At the r²SCAN level, hexagonal IrLi2Pt (P-6m2) shows a density of 12.44 g/cc, a decomposition energy (negative if stable) of 9 meV per atom, a cohesive energy per atom of 4.43 eV per atom and a DOS(E_F) of 0.50 per eV per atom.
According to a learned potential, harmonic, on a structure that the potential relaxed and DFT didn't, tetragonal AGSe (P-4m2) (element: Ag) has a lowest zone-center optical phonon frequency (MLIP, imaginary shown as negative) of 39 cm^-1, a MLIP highest zone-center phonon frequency without the non-analytical correction of 280 cm^-1, a minimum phonon frequency over cell-doubling q-points with a machine-learned interatomic potential (negative values denote imaginary frequencies) of 25 cm^-1, a MLIP minimum phonon frequency ω_min (negative if imaginary, otherwise 0) of 0 cm^-1, a maximum phonon frequency (machine-learning potential) of 299 cm^-1 and a first moment of the normalised phonon DOS from a machine-learned potential of 144 cm^-1. In the lab, AgGaSe2 (I-42d) shows a highest zone-centre phonon of 252 cm⁻¹ (by infrared spectroscopy).
According to rev-vdW-DF2, monoclinic zinc hydroxide (P21) has a volume per atom of 9 Å³ per atom. Measurements on Zn(OH)2 (P212121) find a volume of 10.65 Å³/atom (5 K, diffraction).
According to r2SCAN+rVV10, ZrPdSn (F-43m) has a total magnetic moment per atom of 0.0 Bohr magnetons per atom.
According to r2SCAN, of the electrons alone, at long wavelengths, tetragonal lutetium oxyiodide (P4/nmm) has a birefringence of 0.195 and an optical index n of 2.147.
According to r2SCAN, from the Fermi surface, Ti6Ru5Cu4 (I4/mmm) has a mean intraband plasma frequency of 3.38 eV.
According to GGA-PBEsol, tetragonal H3PdPtSr (I4mm) has a density of 9.34 g/cc and a DOS(E_F) of 0.19 per eV per atom.
According to r2SCAN, of the electrons alone, at long wavelengths, Cs2ZrO3 (Cmcm) has a birefringence of 0.063 and an optical index n of 1.839.
At the r2SCAN+D4 level, monoclinic gold oxychloride (P21/c) shows a density of 7.03 g/cc and a decomposition energy (negative if stable) of 53 meV per atom.
According to r2SCAN+rVV10, Na3NiGe3 (Cmcm) has a total magnetic moment per atom of 0.0 Bohr magnetons per atom.
At the r2SCAN, from the optical spectrum level, MnIrGa (I-4m2) shows a plasma frequency ω_p of the free electrons of 2.69 eV.
According to the Bethe-Salpeter equation (on r2SCAN's bands, from G0W0's gap), orthorhombic aluminium oxyhydroxide (Pmn21) (gap: G0W0) has a computed first bright exciton energy (based on the G0W0 gap) of 8.85 eV.